DFT results

r²SCAN run on KPrSiS4 in P21, monoclinic (remark: 4f moments left out) finished: magnetization M = 0.00 μB per atom
r²SCAN run on Rb2AlH5 in Pnma, orthorhombic finished: magnetization M = 0.00 μB per atom
r²SCAN run on Pd5InSi in P4/mmm, tetragonal finished: magnetization M = 0.00 μB per atom
r²SCAN+U+rVV10 run on double perovskite strontium copper tellurate finished: magnetization M = 0.00 μB per atom
r²SCAN+rVV10 run on Ti2TaMo2 in I4/mmm (remark: the magnetic order is undecided) finished: magnetization M = 0.16 μB per atom
r²SCAN run on famatinite (Cu3SbS4) finished: magnetization M = 0.00 μB per atom
r²SCAN run on Fe7Ni3 in C2/m, monoclinic finished: magnetization M = 2.21 μB per atom [lab value: Fe0.7Ni0.3 (alloy, fcc, Fm-3m): saturation moment per atom 1.16 μB (powder, 5 K, 5 μm single-crystal particles, magnetization curve extrapolation)]
HSE run on Na2CoGaO4 in Pc, monoclinic finished: magnetization M = 0.00 μB per atom
r²SCAN run on Co3CuN in Pm-3m finished: magnetization M = 0.98 μB per atom
r²SCAN run on Y2OSe2 in C2/m, monoclinic finished: magnetization M = 0.00 μB per atom
r²SCAN run on Nb4FeP in P4/nbm, tetragonal finished: magnetization M = 0.00 μB per atom
r²SCAN+rVV10 run on KTi3Bi5 in P6/mmm, hexagonal finished: magnetization M = 0.00 μB per atom
r²SCAN run on WMo in Fd-3m, cubic finished: magnetization M = 0.00 μB per atom
r²SCAN run on Sr2TeF2 in P-3m1 finished: magnetization M = 0.00 μB per atom
r²SCAN run on Rh2InSi in Pnma, orthorhombic finished: magnetization M = 0.00 μB per atom
r²SCAN run on VPt3 in Pm-3m finished: magnetization M = 0.34 μB per atom [lab value: saturation moment per atom 0.025 μB (4.2 K, high-field magnetization to 150 kOe)]